DFT results

PET-OMat-S (machine-learned potential) gives PbZn3SeSTe2 (space group Cm) a mean atomic volume of 28.2 A^3/atom. LDA gives PbGa2O4 (space group Cc) (biaxial ε_∥ = -0.75%, (001) plane) a mean atomic volume of 14.5 A^3/atom. As measured, unstrained PbGa2O4 (P1) has a volume of 15.07 Å³/atom (diffraction). PBEsol gives Cd5ZnO6 (space group P-3m1) a mean atomic volume of 12.5 A^3/atom. PBE gives C49 titanium disilicide (-2% axial strain in the [010] direction) a mean atomic volume of 14.2 A^3/atom. When unstrained TiSi2 (Fddd) is measured, the volume is 14.14 Å³/atom (diffraction). PBEsol gives neodymium orthoferrite (space group Pm-3m) (external pressure of 15 GPa) (remark: not the ground state) a mean atomic volume of 10.0 A^3/atom. Experiment gives NdFeO3 (Pnma) at ambient pressure a volume of 11.82 Å³/atom (293 K, diffraction). PET-OMat-S+D3(BJ) (machine-learned potential) gives disodium oxide (space group Fm-3m) (+1.2% axial strain in the [111] direction) a mean atomic volume of 13.9 A^3/atom. When unstrained Na2O (Fm-3m) is measured, the volume is 14.25 Å³/atom (diffraction). Vashishta (force field) gives 4H-silicon carbide (external pressure of 4 GPa) a mean atomic volume of 10.1 A^3/atom. Experiment gives SiC (R3m) at ambient pressure a volume of 10.36 Å³/atom (diffraction). PBEsol gives Nb (space group Im-3m) (at 3 GPa) a mean atomic volume of 17.2 A^3/atom. In experiments on Nb (Im-3m) at ambient pressure, the volume is 17.98 Å³/atom (diffraction). PBEsol predicts that Pb3Sn2ZnTe6 (space group P4mm) has a mean atomic volume of 31.1 A^3/atom. PBE predicts that NbBi (space group I4_1md) (biaxial ε_∥ = -0.8%, (001) plane) has a mean atomic volume of 23.1 A^3/atom. PBE predicts that HfTiN2 (space group P4/mmm) (-0.8% axial strain in the [110] direction) has a mean atomic volume of 10.6 A^3/atom. r2SCAN predicts that CoPt3Ni2Si3 (space group P3m1) has a mean atomic volume of 14.1 A^3/atom.